PBE gives Ta3Nb3Ru2C4 (P-3m1) (+1% uniaxial strain along [1-100]) a volume per atom of 13 Å3/atom. LDA predicts that orthorhombic HfSi2O6 (C222, No. 21) (+3.6% shear deformation between [100] and [010]) has a total energy per atom referenced to zero strain of 1.687 meV/atom and a shear stress τ of 0.918 GPa. PET-OMat-S (machine-learned potential) predicts that orthorhombic Ba3HfTi2O9 (Pmm2, No. 25) ((100) biaxial strain, ε = +2.4%) has a total energy per atom referenced to zero strain of 10.88 meV/atom and an average of the two in-plane principal stresses (tension taken as positive) of 4.765 GPa. PBEsol gives CdMnSSe (Cm) a volume per atom of 24 Å3/atom. PBEsol predicts that monoclinic In2Ga4P5As (Cm, No. 8) (uniaxial strain ∥ [100]: -1.2%) has a longest center-to-vertex distance in the Ga coordination polyhedron of 2.415 Å and an average strain perpendicular to the loading direction of 0.301 %. HSE06 predicts that tetragonal strontium hafnate (I4/mcm, No. 140) has a calculated band-gap energy of 5.7 eV. Experimentally, SrHfO3 (cubic perovskite, Pm-3m) has a band gap of 6.1 eV. PBE predicts that orthorhombic Co2PtNi (Cmmm, No. 65) has a theoretical density of 12.54 g/cc, a mean nearest-neighbour (NN) spacing of 2.557 Å, an a-axis lattice constant of 5.115 Å, a unit-cell edge length b of 7.368 Å, a c-axis lattice parameter of 2.612 Å and an average of the 12 shortest interatomic distances from the Ni site of 2.592 Å. PET-OMAD-S (machine-learned potential) gives MoNiCuAl (Pmmm) a volume per atom of 13 Å3/atom. rev-vdW-DF2 gives CdTe (Fm-3m) (on the lattice of SnTe) a total density of states (TDOS) at EF of 0.645 states/eV per atom, a Fermi velocity averaged over the Fermi surface of 4.111 10⁵ m/s, a G_Hill of 12.01 GPa, a polycrystalline Young's modulus (Hill) of 29.94 GPa, a C11 of 34.00 GPa and a C12 of 12.48 GPa. As measured, unstrained CdTe (F-43m) has a shear modulus of 14.2 GPa. As measured, unstrained CdTe (cubic, F-43m) has a Young's modulus of 36.52 GPa. PET-OMat-S (machine-learned potential) predicts that full-Heusler Co2MnSi has a G_Hill of 96.44 GPa, a polycrystalline Young's modulus (Hill) of 250.7 GPa, a C11 of 280.1 GPa, a C12 of 173.3 GPa, a C44 of 143.2 GPa and a Poisson's ratio (Hill) of 0.300. MACE-MPA-0 (machine-learned potential) gives rock-salt scandium monosulfide a ΔHf of -1.9 eV per atom. Measurements on it find a formation enthalpy of -413 kJ/mol (powder, 298 K, mass-loss Knudsen effusion). LDA predicts that tetragonal ordered In0.75Ga0.25Se (I-42m, No. 121) ((001) biaxial strain, ε = +1%) has a lowest q = 0 optical phonon frequency ν_opt (minus sign if imaginary) of -35.77 cm⁻¹.